{"formula": "Ca₂SnPtO₆", "sg": "C2/m", "xc": "DFT (LDA)", "volume per atom [Å^3/atom]": 11}
{"formula": "BaS₃", "sg": "Aea2", "case": "-1.2% [010] uniaxial strain", "xc": "DFT (LDA)", "calculated lowest direct band-gap energy E_dir [eV]": 0.819, "measured": "BaS3 (P-421m): optical gap = 2.6 eV (give or take 0.1, at room temperature, from a Tauc plot of transmittance, on a polycrystalline film)"}
{"formula": "ZrMo₂VSi₄", "sg": "Pmm2", "xc": "PET-MAD-S 1.6 (machine-learned potential)", "frequency of the lowest Γ-point optical mode (negative values denote imaginary frequencies) [1/cm]": 78.98}
{"formula": "YScAl₆", "sg": "P-6m2", "xc": "HISS+SOC", "calculated bandgap energy [eV]": 0.0}
{"formula": "CaBO3", "sg": "P1", "xc": "DFT (r2SCAN)", "D_calc [g/cm³]": 2.760, "average nearest-neighbor distance [Å]": 1.563, "unit cell dimension a [Å]": 3.528, "unit-cell parameter b [Å]": 4.956, "length of lattice vector c [Å]": 7.281, "mean first-shell distance at the Ca site [Å]": 2.445}
{"formula": "Hf₂TiAl", "sg": "Fm-3m", "xc": "DFT (LDA)", "remark": "doubtful", "formation energy from the elements [eV per atom]": -0.1}
{"formula": "VPd₂Pt", "sg": "P4/mmm", "xc": "revTPSS", "total magnetic moment per atom [μB per atom]": 0.3}
{"formula": "CdI2-type SiS₂", "case": "-1% [11-20] uniaxial strain", "xc": "HSE06+D3", "volume per atom [Å^3/atom]": 18, "measured": "unstrained SiS2 (I-42d): volume = 21.34 Å³/atom (diffraction)"}
{"formula": "AgBiOSe", "sg": "P4/nmm", "xc": "HSE06+D3(BJ)", "formation energy from the elements [eV per atom]": -0.7}
{"formula": "Co₄Hf₃V", "sg": "Im-3m", "xc": "PBEsol+SOC", "remark": "doubtful: it includes the strain energy of another functional's geometry", "ΔE_mix vs. Pm-3m CoV and Pm-3m CoHf [meV/atom]": 38.79}
{"formula": "Au2RuBr6", "sg": "R-3", "xc": "rVV10", "remark": "doubtful", "frequency of the lowest Γ-point optical mode (negative values denote imaginary frequencies) [1/cm]": 27.30}
{"formula": "SrCa3S4", "sg": "P4/mmm", "xc": "DFT (PBEsol)", "K0 [GPa]": 59}
{"formula": "GeS", "sg": "Pmn2₁", "xc": "DFT (LDA)", "remark": "doubtful", "frequency of the lowest Γ-point optical mode (negative values denote imaginary frequencies) [1/cm]": -34.78}
{"formula": "Ba₃GeO₅", "sg": "P-43m", "xc": "DFT (PBEsol)", "K0 [GPa]": 78}
{"formula": "ZrGe₂", "sg": "Fddd", "case": "keeping the TaGe₂ lattice", "xc": "PET-OMAD-S (machine-learned potential)", "frequency of the lowest Γ-point optical mode (negative values denote imaginary frequencies) [1/cm]": 119.3}
{"formula": "Sc₂HfNbGe₂", "sg": "P-4m2", "xc": "MVS", "electronic density of states near the Fermi level (within about 0.2 eV) [states/eV per atom]": 0.661}
{"formula": "Y₂Sc₆O", "sg": "Fm-3m", "xc": "DFT (PBEsol)", "electronic density of states near the Fermi level (within about 0.2 eV) [states/eV per atom]": 1.462, "Hill-averaged shear modulus GH [GPa]": 10.66, "Hill Young's modulus EH [GPa]": 29.90, "single-crystal elastic constant C11 [GPa]": 54.26, "single-crystal elastic constant C12 [GPa]": 49.78, "single-crystal elastic constant C44 [GPa]": 25.78}
{"formula": "ScNiCu", "sg": "Imma", "xc": "DFT (PBEsol)", "calculated bandgap energy [eV]": 0.0}
{"formula": "Hf₄SnPbAs₆", "sg": "I-42m", "case": "(100) in-plane biaxial strain of -0.8%", "xc": "DFT (PBEsol)", "strain energy [meV/atom]": 2.264, "mean in-plane normal stress in the tension-positive convention [GPa]": -2.316}
{"formula": "TaAu", "sg": "Pmma", "xc": "PET-OMat-S (machine-learned potential)", "volume per atom [Å^3/atom]": 18}
{"formula": "MgCdZnSe₂S", "sg": "P1", "xc": "DFT (PBEsol)", "εs": 9}
{"formula": "AlB2N3", "sg": "P-4m2", "xc": "HSE06+BSE", "real part of the complex refractive index at 589 nm with excitonic effects": 2.188}
{"formula": "CuAl2-type Ta₂Ni", "case": "(001) in-plane biaxial strain of -1.5%", "xc": "hybrid DFT (HSE06)", "calculated bandgap energy [eV]": 0.0, "measured": "unstrained Ta2Ni (C16, I4/mcm): band gap = 0 eV (a metal, no gap)"}
{"formula": "Li2CdGeS2Se2", "sg": "C2", "xc": "DFT (LDA)", "hole effective mass (harmonic mean over directions) [m_e]": 0.540}
{"formula": "BaAu2HfSe3S", "sg": "P1", "xc": "DFT (r2SCAN)", "volume per atom [Å^3/atom]": 29}
{"formula": "MgCd2ZnTe4", "sg": "R3m", "xc": "DFT (PBEsol)", "calculated bandgap energy [eV]": 0.8}
{"formula": "HgSe", "sg": "Pmmn", "xc": "DFT (PBEsol)", "Hill-averaged shear modulus GH [GPa]": 8.34, "Hill Young's modulus EH [GPa]": 22.94, "ν_VRH": 0.375, "vL (polycrystal) [km/s]": 2.388, "aggregate shear-wave velocity VS [km/s]": 1.067, "θD^el [K]": 113.3, "measured": "HgSe (F-43m): shear modulus = 14.8 GPa (isotropic average of measured elastic constants), Poisson's ratio = 0.361 (isotropic average of measured elastic constants), Debye temperature = 151 K"}
{"formula": "hcp Ir", "sg": "P6₃/mmc", "case": "+3.6% biaxial (11-20) strain at constant perpendicular cell length", "xc": "DFT (r2SCAN)", "average nearest-neighbor distance [Å]": 2.730, "minimum first-shell distance around Ir [Å]": 2.730, "longest Ir–X distance (X = first-shell neighbor) [Å]": 2.811}
{"formula": "β-Y2Si2O7", "sg": "C2/m", "xc": "hybrid DFT (HSE06)", "calculated bandgap energy [eV]": 6.6}
{"formula": "ordered K₀.₅Na₀.₅NbO₃", "sg": "Pm", "case": "(001) in-plane biaxial strain of -2.25%", "xc": "SevenNet-0 (machine-learned potential)", "remark": "doubtful", "strain energy [meV/atom]": 5.833, "mean in-plane normal stress in the tension-positive convention [GPa]": -2.827}
{"formula": "chalcopyrite AgTlSe₂", "xc": "PET-OMAD-S (machine-learned potential)", "frequency of the lowest Γ-point optical mode (negative values denote imaginary frequencies) [1/cm]": 32.63}
{"formula": "CoIr₇", "sg": "Fm-3m", "xc": "DFT (PBEsol)", "total magnetic moment per atom [μB per atom]": 0.3}